Calculated properties

According to r2SCAN+U, V2W2O11 (P-1) has a heat of formation of -2.2 eV per atom.
According to r2SCAN meta-GGA, B6 O12 W1 (R-3, #148) (temperature: 300) has a r2SCAN Boltzmann-transport lattice thermal conductivity κ_l along the best-conducting direction at 300 K of 3.09 W m⁻¹ K⁻¹, a directionally averaged lattice thermal conductivity κ_l at 300 K for a monoisotopic composition (Peierls–Boltzmann equation, r2SCAN) of 2.48 W m⁻¹ K⁻¹, a relative weight of four-phonon processes in the scattering of heat-conducting phonons at 300 K (r2SCAN Boltzmann transport) of 22.6 %, a phonon MFP at 50% of cumulative κ_L at 300 K from the Boltzmann transport equation with r2SCAN of 16.6 nm, an a-axis lattice thermal conductivity at 300 K (r2SCAN, phonon BTE) of 2.12 W m⁻¹ K⁻¹ and a r2SCAN lattice thermal conductivity κ_L in the b direction at 300 K from the phonon Boltzmann equation of 2.12 W m⁻¹ K⁻¹.
At the GGA-PBEsol level, As1 C1 Nb3 (Cmcm, #63) shows a shear modulus of 87 GPa and a modulus of elasticity of 230 GPa.
At the r2SCAN meta-GGA level, O2 V1 (C2/m, #12) shows a heat of formation of -2.6 eV per atom. Experimentally, O2 V1 (alpha, monoclinic, P21/c) has a formation enthalpy of -717.6 kJ/mol (298 K).
According to linear response in r2SCAN, Be1 Nb4 Ti1 Zn2 (I4/mcm, #140) (spin-orbit: if heavy) has a r2SCAN electron-phonon coupling constant λ including any spin-orbit correction of 0.68.
At the r2SCAN meta-GGA level, B1 Na3 O3 (P63/m, #176) shows a mean atomic volume of 12 Å³ per atom. Measurements on B1 Na3 O3 (P21/c) find a volume of 12.18 Å³/atom (diffraction).
At the HSE06 hybrid DFT level, As1 Cd1 P1 (P41212, #92) shows a heat of formation of -0.1 eV per atom.
According to Meep, on r2SCAN, Re1 Rh1 Ta2 (Fm-3m, #225) (gap: HSE06) has a mask's best-focus shift between two pitches of 6.9 nm and an image contrast of the mask's dense lines of 91.9 %.
At the r2SCAN+rVV10 level, Be3 N2 (P213, #198) shows a density of 2.71 g cm⁻³ and a cohesive energy of 5.33 eV per atom. In experiments on Be3 N2 (α, cubic, Ia-3), the density is 2.71 g/cm³ (theoretical).
At the r2SCAN+rVV10 level, Ge3 In1 Te1 (P3m1, #156) shows a heat of formation of -0.1 eV per atom.
According to r2SCAN meta-GGA, Au1 Cs9 O1 (Cmmm, #65) has a mean atomic volume of 82 Å³ per atom.
According to r2SCAN+rVV10, the (001) face of F2 O1 S1 (P21/c, #14) has a surface energy of 0.1 J m-2.
At the r2SCAN meta-GGA level, the (100) surface of LiHf3N4 (Pm-3m) shows a surface energy of 1.5 J m-2.
According to r2SCAN meta-GGA, β-KSiH3 has a calculated E_g of 2.3 eV.
According to r2SCAN meta-GGA, Lu1 Na1 O2 (R-3m, #166) has a density of 7.31 g cm⁻³ and a cohesive energy of 5.83 eV per atom.
At the r2SCAN meta-GGA level, Ge1 Sn2 Te3 (P3m1, #156) shows a mean atomic volume of 31 Å³ per atom.